At the HSE06 level, Ba2ZnPb in Fm-3m shows a calculated E$_{gap}$ of 0.00 eV. At the r2SCAN level, rutile GeO2 in P42/mnm shows a net magnetization of 0.00 Bohr magnetons per atom. At the HSE06 level, ilmenite AgSbO3 in R-3 shows a calculated direct gap E$_{g}$^dir of 1.83 eV. As measured, AgSbO3 (Fd-3m) has a band gap of 2.3 eV (powder, spectroscopic ellipsometry). According to derived from r2SCAN and from the RPA on formation and cohesion (on PBE's orbitals), Ti$_{4}$H$_{7}$ in P-43m has a RPA correction to the formation energy of 0.07 eV/atom. At the r2SCAN+rVV10 level, AgNO3 in I-4 shows a calculated direct gap E$_{g}$^dir of 2.47 eV. At the PBE level, AlPt$_{2}$Lu in Fm-3m shows a cell volume per atom of 17.6 Å^3/atom. At the r2SCAN+rVV10 level, ScKCs$_{2}$Br$_{6}$ in I4/m shows a cell volume per atom of 36.6 Å^3/atom. At the r2SCAN level, palladium tetrafluoride (PdF$_{4}$) in R3 shows a modulus of elasticity in shear of 9.9 GPa and a Young's modulus of 27 GPa. According to r2SCAN+U, LiTiVO4 in Imma has a current spin polarization P (maximized over direction) of 0.0 %, a maximum altermagnetic splitting ΔE$_{max}$ of 0.00 eV, an average AM spin splitting of 0.000 eV and an energy of the lowest non-altermagnetic order relative to the lowest altermagnetic order of -16.2 meV per magnetic atom. At the r2SCAN+rVV10 level, Tl$_{5}$Cs$_{2}$Br$_{7}$ in R-3m shows a net magnetization of 0.00 Bohr magnetons per atom. At the r2SCAN level, Mn9Pt8B2 in Cmmm shows a net magnetization of 0.00 Bohr magnetons per atom. At the r2SCAN+U level, FeOF in P31m shows a min(E$_{non}$-FM) − E$_{FM}$ of -232 meV per magnetic atom.